Computed values

SevenNet-0 (machine-learned potential) run on PtNi3Al4 [Pm], uniaxial [010] strain of +1% finished: elastic strain energy = 0.487 meV atom⁻¹, tension-positive uniaxial stress = 1.234 GPa
MACE-MPA-0 (machine-learned potential) run on CuZnO2 [P3m1] finished: lowest zone-centre optic mode frequency (negative when imaginary) = 67.97 cm⁻¹
SCAN run on WMo2Pt6 [C2/m], uniaxial [001] strain of -2.4% finished: DOS near E_F (about ±0.2 eV) = 0.524 states/eV per atom
DFT (PBEsol) run on kotoite (Mg3B2O6), -3% biaxial strain parallel to (010) finished: longest center-to-vertex distance in the B coordination polyhedron = 1.389 angstrom, out-of-plane strain ε_⊥ for the (010) orientation = 1.959 %
r2SCAN+rVV10 run on MoSSe [P-6m2], uniaxial [11-20] strain of -0.5% finished: electron effective mass = 0.64 m₀
PET-MAD-S 1.6+D3(BJ) (machine-learned potential) run on GaAl4As5 [Cm] finished: lowest zone-centre optic mode frequency (negative when imaginary) = 77.31 cm⁻¹
DFT (PBE) run on V5Mn5Si6 [P31m] (remark: not the ground state) finished: theoretical density = 5.798 g/cc, average nearest-neighbor distance ⟨d_NN⟩ = 2.385 angstrom, unit cell dimension a = 6.966 angstrom, c lattice constant = 4.757 angstrom, mean distance between the V site and its first-shell neighbors = 2.744 angstrom
DFT (PBEsol) run on Sc2InGaN4 [R-3m] finished: lowest zone-centre optic mode frequency (negative when imaginary) = 90.51 cm⁻¹, direction-averaged optical dielectric constant = 9.091, static refractive index n(0) averaged over directions = 3.015, birefringence Δn (n_e − n_o) = -0.065
DFT (PBEsol) run on GeSi3 [R-3m] finished: cell volume per atom = 22 Å^3/atom
PET-OMAD-S (machine-learned potential) run on SnSi5Ge6 [Pm] finished: lowest zone-centre optic mode frequency (negative when imaginary) = 39.08 cm⁻¹
CHGNet 0.3.0 (machine-learned potential) run on RuGa [P4/mmm], at 3 gigapascals finished: cell volume per atom = 14 Å^3/atom; vs experiment: RuGa (Pm-3m) at ambient pressure: volume = 13.64 Å³/atom (diffraction)
EAM (force field) run on FePd2Pt [Pmmm], uniaxial [010] strain of +0.8% finished: elastic strain energy = 0.323 meV atom⁻¹, tension-positive uniaxial stress = 0.942 GPa